- Mg2GeO4 in Imma: r2SCAN, averaged at 300 K mean hole mass 4.06 mₑ
- rhombohedral As2Te3: r2SCAN+D4, averaged at 300 K mean hole mass 0.29 mₑ; vs experimental value: As2Te3 (monoclinic, P21/c): hole mass = 0.5 m_e (density-of-states)
- SrSb2S4 in R-3m, No. 166: r2SCAN+rVV10, averaged at 300 K mean hole mass 1.74 mₑ
- SrCaCu4O4 in I-4m2: r2SCAN, averaged at 300 K mean hole mass 2.48 mₑ
- Sr4SnS5 in I4/m, No. 87: r2SCAN+rVV10, averaged at 300 K mean hole mass 0.39 mₑ
- MgSb2O6 in P-31m, No. 162: a calculation of effective masses (r2SCAN on HSE06's structure, without spin-orbit coupling) mean hole mass 3.86 mₑ, density-of-states mass of the electrons 0.34 mₑ, electron mass in the lightest direction 0.32 mₑ, electron mass in the heaviest direction 0.41 mₑ, electrons' distance to the next band at their edge 3.47 eV, density-of-states mass of the holes 10.19 mₑ
- alpha-TeO2: a calculation of effective masses (r2SCAN on HSE06's structure, without spin-orbit coupling) mean hole mass 2.82 mₑ, density-of-states mass of the electrons 2.64 mₑ, electron mass in the lightest direction 0.99 mₑ, electron mass in the heaviest direction 1.27 mₑ, electrons' distance to the next band at their edge 1.14 eV, density-of-states mass of the holes 7.10 mₑ
- Sr2HgWO6 in C2/m, No. 12: r2SCAN, averaged at 300 K mean hole mass 0.81 mₑ
- double perovskite K2NaAlH6: a calculation of effective masses (r2SCAN on HSE06's structure, without spin-orbit coupling) mean hole mass 1.08 mₑ, density-of-states mass of the electrons 0.41 mₑ, electron mass in the lightest direction 0.41 mₑ, electron mass in the heaviest direction 0.41 mₑ, electrons' distance to the next band at their edge 3.24 eV, density-of-states mass of the holes 2.35 mₑ
- Cd3TeO6 in R3, No. 146: a calculation of effective masses (r2SCAN on HSE06's structure, without spin-orbit coupling) mean hole mass 3.25 mₑ, density-of-states mass of the electrons 0.22 mₑ, electron mass in the lightest direction 0.22 mₑ, electron mass in the heaviest direction 0.22 mₑ, electrons' distance to the next band at their edge 4.28 eV, density-of-states mass of the holes 5.50 mₑ
- NaSrAs in Pnma: a calculation of effective masses (r2SCAN on HSE06+D3's structure, without spin-orbit coupling) mean hole mass 0.79 mₑ, density-of-states mass of the electrons 0.72 mₑ, electron mass in the lightest direction 0.21 mₑ, electron mass in the heaviest direction 1.21 mₑ, electrons' distance to the next band at their edge 0.10 eV, density-of-states mass of the holes 1.18 mₑ
- Zn3TeO6 in R3, No. 146: r2SCAN+rVV10, averaged at 300 K mean hole mass 3.41 mₑ
- Cs2MnSnCl6 in P4/mbm, No. 127: r2SCAN+rVV10, averaged at 300 K mean hole mass 0.34 mₑ
- SiS2 in P42/nmc, No. 137: r2SCAN+rVV10, averaged at 300 K mean hole mass 0.97 mₑ
- InSn2Br4Cl in I4/mcm, No. 140: r2SCAN, averaged at 300 K mean hole mass 1.09 mₑ
- LaAgSe2 in P-421m, No. 113: r2SCAN, averaged at 300 K mean hole mass 0.74 mₑ
- SrMnZnAs2 in P3m1, No. 156: r2SCAN, averaged at 300 K mean hole mass 0.34 mₑ
- ZrS3 in P21/m: r2SCAN+rVV10, averaged at 300 K mean hole mass 0.99 mₑ; vs experimental value: hole mass = 0.87 m_e (along b, nano-ARPES)
- CrSbO4 in I41md, No. 109: r2SCAN+U, averaged at 300 K mean hole mass 3.04 mₑ
- In2Te3Se2 in C2/m, No. 12: r2SCAN+rVV10, averaged at 300 K mean hole mass 0.42 mₑ
- HgMoO4 in C2/c: r2SCAN, averaged at 300 K mean hole mass 1.62 mₑ
- 1T-SnSe2 in P-3m1: r2SCAN+rVV10, averaged at 300 K mean hole mass 0.88 mₑ
- RbMg4Sb3 in P4/mmm, No. 123: r2SCAN+rVV10, averaged at 300 K mean hole mass 0.65 mₑ
- SrAl2Te4 in I422: r2SCAN+rVV10, averaged at 300 K mean hole mass 0.58 mₑ